When PbFCl [P6₃/mmc] (+1% [0001] uniaxial strain, lateral dimensions fixed) is calculated with DFT-PBE, the calculated minimum direct band gap is 3.633 eV. As measured, unstrained PbFCl (P4/nmm) has an optical gap of 4.59 eV (single crystal, transmission edge).